Simulation summary

r2SCAN predicts that Co4Ga3Sn in P4/mmm, no. 123 (uniaxially strained by -1.5% along [100]) has a theoretical band gap of 0.00 eV.
HSE06@PBE gives ordered CdS0.5Se0.5 in P3m1, no. 156 (strained +2.25% in shear between [11-20] and [1-100]) a theoretical band gap of 1.46 eV.
HSE12s predicts that TiRuSi in Pnma, no. 62 (uniaxially strained by +1% along [010]) has a theoretical band gap of 0.00 eV.
HSE06 gives a freestanding sheet of cadmium chloride (CdCl2) a theoretical band gap of 5.17 eV.
HSE12s predicts that Sc4PtAg2Ga in R-3m, no. 166 has a theoretical band gap of 0.00 eV.
EV93 predicts that SiBr4 in C2/c (at 8 GPa) has a theoretical band gap of 4.28 eV.
GW (G₀W₀@PBEsol) predicts that AlNbF8 in Amm2, no. 38 has a theoretical band gap of 9.66 eV.
PBEsol predicts that ordered Ba0.5Ca1.5Pt3Cu in R3m, no. 160 has a theoretical band gap of 0.00 eV.
Experiment gives unstrained TaSe2 (2H, P63/mmc) a band gap of 0 eV (a metal, no gap). HSE06+D3(BJ) gives 6R-tantalum diselenide (+1% axial strain along [11-20] at fixed cross-section) a theoretical band gap of 0.00 eV.
revPBE0 gives Ca2LaLuCu2Se6 in Pm, no. 6 a theoretical band gap of 2.16 eV.
LAK gives BaScPd2Sb2 in P-3m1 a theoretical band gap of 0.00 eV.
As measured, Ta3Sn (A15, Pm-3n) at ambient pressure has a band gap of 0 eV (a metal, no gap). LAK predicts that Ta3Sn in Pm-3n, no. 223 (4 GPa) has a theoretical band gap of 0.00 eV.
r2SCAN predicts that Fe13Ni in Amm2, no. 38 (under biaxial strain of +1.5% in the (100) plane) (remark: doubtful: it relaxed to a cell whose proportions differ from the given one's by over 8%) has a theoretical band gap of 0.00 eV.
B3LYP predicts that C2H4Bi4 in Cc, no. 9 has a theoretical band gap of 1.43 eV.
As measured, unstrained Bi2Se3 (phase not stated) has a band gap of 0.3 eV (approximate value). HSE06 gives bismuth selenide (Bi2Se3) in P31c, no. 159 (biaxially strained by +2% in the (10-10) plane, cell otherwise fixed) a theoretical band gap of 1.55 eV.
HSE06+D3(BJ) gives C13H10N4Se5 in C2 a theoretical band gap of 1.35 eV.
HSE06 predicts that Ca3Ga3Si2SbO14 in P321, no. 150 (biaxially strained by +3% in the (0001) plane, cell otherwise fixed) has a theoretical band gap of 5.05 eV.
In experiments on Ga2Se3 (Cc), the band gap is 1.98 eV (β, 300 K, indirect, optical absorption). HSE06 gives β-Ga2Se3 in Cc a theoretical band gap of 2.12 eV.
HISS gives Anh-B (Mg14Si5O24) a theoretical band gap of 7.94 eV.
HSE06 predicts that Au7In2Ga2 in C2/m, no. 12 (10 GPa) has a theoretical band gap of 0.00 eV.
HSE06 gives Mo6MnFeAl4C4 in Cm, no. 8 (uniaxially strained by +0.8% along [010]) a theoretical band gap of 0.00 eV.
WC predicts that BaVO2H in P4/mmm has a theoretical band gap of 0.00 eV.
When unstrained FeGe2 (I4/mcm) is measured, the band gap is 0 eV (metallic, no gap). PBEsol+DMFT predicts that iron digermanide (FeGe2) in I4/mcm, no. 140 (uniaxially strained by +2% along [100]) has a theoretical band gap of 0.00 eV.
HSE06 gives SrMnAl6 in P4/mmm, no. 123 a theoretical band gap of 0.00 eV.